DFT results

r²SCAN gives RbBaAlF6 (rubidium barium aluminum fluoride) (No. 216) a mean atomic volume of 15 Å³/atom. r²SCAN predicts that CsFeO2 (cesium iron oxide) (No. 46) has a mean atomic volume of 18 Å³/atom. GGA-PBE gives K2PtP2 (potassium platinum phosphide) (No. 63) a ρ_calc of 3.88 g/cm³, a ΔE vs. competing phases of -136 meV/atom and an atomisation energy per atom of 3.42 eV per atom. r²SCAN gives intermetallic Li8Sr2Ga9 (No. 166) a ρ_calc of 4.10 g/cm³, a ΔE vs. competing phases of 92 meV/atom, an atomisation energy per atom of 2.53 eV per atom and a D(EF) of 0.30 per eV per atom. r²SCAN+rVV10 gives Ba3Po2Pt (No. 164) a ρ_calc of 6.99 g/cm³, a ΔE vs. competing phases of 95 meV/atom and an atomisation energy per atom of 4.38 eV per atom. r²SCAN gives LiNbO3-type FeO3Sc (No. 161) a largest atomic magnetic moment of 3.76 μB, a magnetization of 0.00 T and an E(lowest non-FM order) − E(FM) of -237 meV per magnetic atom. Experimentally, it has an ordered moment of 3.71 μB (for Fe, roughly, at 5 K). r²SCAN gives intermetallic Ca2AgBi (No. 225) a mean atomic volume of 28 Å³/atom. r²SCAN+rVV10 gives C4Cl6 (No. 148) a magnetic moment of 0.0 μ_B/atom. r²SCAN predicts that intermetallic Gd2Ag2Zn (No. 127) has a K0 of 65 GPa. r²SCAN+rVV10 predicts that IO4PaPb2 (No. 123) has a mean atomic volume of 19 Å³/atom. r²SCAN predicts that MnCoAs (manganese cobalt arsenide) (No. 62) has a magnetic moment of 1.4 μ_B/atom. r²SCAN+rVV10 gives RbAu3S2 (rubidium gold sulfide) (No. 194) a calculated electronic band gap of 1.1 eV. r²SCANh predicts that Bi2BrO4Tl (No. 123) has an enthalpy of formation of -1.1 eV per atom. GGA-PBE predicts that SnNbS2 (P63/mmc) has a mean atomic volume of 21 Å³/atom. In experiments on it, the volume is 20.78 Å³/atom (diffraction). r²SCAN+rVV10 predicts that CsGa(CN2)2 (I4/mcm) has a magnetic moment of 0.0 μ_B/atom. r²SCAN predicts that Ge2LiN3 (No. 36) has a modulus of rigidity of 95 GPa and a Young's modulus (Y) of 230 GPa.